Calculated properties

Calculations on ZnHgCd₂Te₄ (P3m1, trigonal) with Stillinger-Weber (force field) yield a volume of 32.4 Å³/atom.
Calculations on In4NPAs2 (R3m) (+1% uniaxial strain along [1-100]) with SevenNet-0 (machine-learned potential) yield a volume of 25.2 Å³/atom.
With DFT (r2SCAN), we obtain for BaAs₂ (C2/c, monoclinic) a volume of 28.9 Å³/atom. When BaAs2 (Pc) is measured, the volume is 28.99 Å³/atom (diffraction).
With DFT-PBEsol, we obtain for Cs2AuCl (R-3m) a volume of 42.9 Å³/atom.
Calculations on filled β-cristobalite-type CsTaN2 (Fd-3m) with LAK yield a volume of 22.3 Å³/atom.
With DFT (LDA), we obtain for Bi₂Na₂O₂SSe (P4mm, tetragonal) (+0.75% uniaxial strain parallel to [001]) a volume of 18.7 Å³/atom.
Calculations on 4H-Ge (P63/mmc before relaxation) with r²SCAN+D3(BJ) yield a volume of 22.6 Å³/atom. As measured, Ge (Fd-3m) has a volume of 22.63 Å³/atom (298 K, diffraction).
With DFT (r2SCAN), we obtain for PtNb₂ (I4/mcm, tetragonal) (at 3 GPa) a volume of 17.5 Å³/atom.
Calculations on SnGeS₂ (Pm, monoclinic) with DFT (LDA) yield a volume of 21.4 Å³/atom.
With DFT-PBEsol, we obtain for AlFe₃ (Fm3̄m, cubic) (-1% (001) biaxial strain) a volume of 11.3 Å³/atom.
Calculations on Al₂GaInN₄ (I4̄, tetragonal) (+1.5% (001) biaxial strain) with MS0 yield a volume of 11.9 Å³/atom.
With DFT-PBEsol, we obtain for chalcopyrite SnZnN₂ a volume of 13.4 Å³/atom.
Calculations on ZnNb₂ (I4/mmm, tetragonal) with MS-PBEl yield a volume of 16.6 Å³/atom.
Calculations on CuIn4 (Pm-3m) with DFT-PBEsol yield a volume of 25.4 Å³/atom.
Calculations on V4Mo (R-3m) with r²SCAN+SOC yield a volume of 13.7 Å³/atom.
With hybrid DFT (HSE06), we obtain for AlPd₃ (Immm, orthorhombic) a volume of 14.6 Å³/atom.
Calculations on CsMg₄SbBi₂ (P4/mmm, tetragonal) with DFT (r2SCAN) yield a volume of 33.2 Å³/atom.
With DFT-PBEsol, we obtain for TiLa₂MgO₆ (C2/m, monoclinic) a volume of 12.0 Å³/atom. In the lab, TiLa2MgO6 (P21/c) shows a volume of 12.10 Å³/atom (diffraction).
With HISS, we obtain for L12 Rh₃Nb a volume of 14.1 Å³/atom. When it is measured, the volume is 14.43 Å³/atom (diffraction).
Calculations on ZnAg (R-3m) with DFT-PBEsol yield a volume of 15.4 Å³/atom. In the lab, ZnAg (Pm-3m) shows a volume of 15.72 Å³/atom (diffraction).
Calculations on Mg2Si (Fm-3m) (+1% biaxial strain in the (001) plane) with DFT (LDA) yield a volume of 20.8 Å³/atom. Experiment gives unstrained Mg2Si (Fm-3m) a volume of 21.22 Å³/atom (diffraction).
With DFT (r2SCAN), we obtain for B2 AlRh (Pm3̄m, cubic) (+1% uniaxial strain parallel to [110]) a volume of 13.3 Å³/atom.
Calculations on Ga3AlAsSb3 (Pmm2) (+2.4% biaxial strain in the (100) plane) with DFT-PBEsol yield a volume of 28.0 Å³/atom.
Calculations on GaAl₂In₃Sb₆ (P31m, trigonal) (+1.5% (0001) biaxial strain) with DFT-PBEsol yield a volume of 32.4 Å³/atom.